First-principles data

According to PBE0, Al1 Ga3 P4 (Cm) has a theoretical smallest valence-to-conduction band gap at the same k-point of 2.303 eV. At the HSE06 level, YAlH6 (R-3m) (remark: doubtful) shows a theoretical E_gap of 0.33 eV. According to r2SCAN, RhIr2Al3 (P4/mmm) has an electron-phonon resistivity at 300 K of 5.2 μΩ-cm. According to PBEsol, YAgO2 (C2/m) (remark: doubtful: it relaxed to a cell whose proportions differ from the given one's by over 8%) has a low-frequency dielectric constant of 10.7. At the MACE-MPA-0 (machine-learned potential) level, NbAuIn2 (P4/mmm) shows a formation enthalpy of -0.06 eV atom⁻¹. At the PBEsol level, C1 Ge9 (R3m) (uniaxial strain ∥ [0001]: +0.8%) (remark: without LO-TO splitting) shows a highest optical phonon frequency at Γ of 613 cm-1. At the PBEsol level, Al3 Ga1 Nb2 (R-3m) (under an applied pressure of 6 GPa) (remark: without LO-TO splitting) shows a highest optical phonon frequency at Γ of 571 cm-1. At the BEEF-vdW level, 1T-TaSe2 (uniaxial strain ∥ [11-20]: +0.8%) shows an atomic volume of 23.8 Å^3/atom. Measurements on unstrained TaSe2 (P63/mmc) find a volume of 21.67 Å³/atom (diffraction). At the HSE06 level, NaCl-type SrTe shows a theoretical E_gap of 2.49 eV. Measurements on SrTe (Fm-3m) find a smallest direct gap of 3.6 eV (optical spectroscopy). At the MACE-MPA-0 (machine-learned potential) level, Al3 Co1 Ti2 (P4/mmm) shows a formation enthalpy of -0.47 eV atom⁻¹. According to PBEsol, Ag1 Au1 Ca6 Sn4 (I4/mmm) has a formation enthalpy of -0.64 eV atom⁻¹. According to PBEsol, NaGe2H3O5 (P1) (remark: doubtful) has a reciprocal of the direction-averaged inverse hole effective mass of 2.332 m_e. At the PBEsol level, Mg2 S1 Te1 (R3m) shows an energy relative to the P3m1 phase of 7.83 meV/atom. According to rVV10, H2 Hg2 O3 (P-3m1) has an atomic volume of 12.5 Å^3/atom. According to LDA, Li1 O8 (P-1) has a formation enthalpy of -0.66 eV atom⁻¹. According to PBEsol, As2 Ca1 Mg3 N6 (P1) has an atomic volume of 12.7 Å^3/atom.